Hf3Co2Ni2Si4 [Imm2] / r²SCAN / shear modulus 128 GPa / modulus of elasticity in tension 315 GPa
SrGa₂Se₄ [Cccm, orthorhombic] / r²SCAN+D3 / formation energy from the elements -1.24 eV atom⁻¹
BaMgF₄ [Cmcm, orthorhombic] / r²SCAN / formation energy from the elements -4.01 eV atom⁻¹
PdCuSn [Pnma, orthorhombic] / r²SCAN / volumetric mass density 9.95 g/cm³ / formation energy ΔEcp relative to the most competing phases 146 meV/atom / cohesion energy 3.94 eV atom⁻¹ / total DOS at the Fermi energy 0.30 per eV per atom
Sb₂Te₂Se [P2₁/m, monoclinic] / r²SCAN+rVV10 / volumetric mass density 5.97 g/cm³ / formation energy ΔEcp relative to the most competing phases 16 meV/atom / cohesion energy 2.84 eV atom⁻¹
ScCo₄P₂ [P4₂/mnm, tetragonal] / GGA-PBEsol / V/N 11.5 Å^3/atom
La₂Ni₂I [Cmmm, orthorhombic] / r²SCAN / formation energy from the elements -0.64 eV atom⁻¹
Lu₂BC₂ [I4/mmm, tetragonal] / r²SCAN / volumetric mass density 9.66 g/cm³ / formation energy ΔEcp relative to the most competing phases 9 meV/atom / cohesion energy 6.65 eV atom⁻¹ / total DOS at the Fermi energy 0.36 per eV per atom
LiInI₄ [C2, monoclinic] / GGA-PBE / volumetric mass density 2.52 g/cm³ / formation energy ΔEcp relative to the most competing phases 7 meV/atom / cohesion energy 2.30 eV atom⁻¹
SrLa₂Ti₂O₇ [I4/mmm, tetragonal] / GGA-PBE / net magnetization 0.00 μB/atom
Th₃Pd₃Bi₄ [I-43d, cubic] / GGA-PBE / volumetric mass density 11.88 g/cm³ / formation energy ΔEcp relative to the most competing phases -117 meV/atom / cohesion energy 4.84 eV atom⁻¹
Mn₂VSn [Fm-3m, cubic] / r²SCAN / net magnetization 1.25 μB/atom
BaCdPb [P6₃mc, hexagonal] / r²SCAN / volumetric mass density 7.43 g/cm³ / formation energy ΔEcp relative to the most competing phases -45 meV/atom / cohesion energy 2.59 eV atom⁻¹ / total DOS at the Fermi energy 0.05 per eV per atom
LiBO₂ [R-3m, rhombohedral] / PBE0 / calculated band gap 10.77 eV; vs experimental value: LiBO2 (P21/c): optical gap = 7.56 eV (vacuum-UV transmission cutoff)
BaMn2N2 [P-3m1] / r²SCAN+rVV10 / volumetric mass density 6.31 g/cm³ / formation energy ΔEcp relative to the most competing phases 103 meV/atom / cohesion energy 4.38 eV atom⁻¹ / total DOS at the Fermi energy 0.25 per eV per atom
Sr₂FePtO₆ [P4mm, tetragonal] / r²SCAN+U / net magnetization 0.00 μB/atom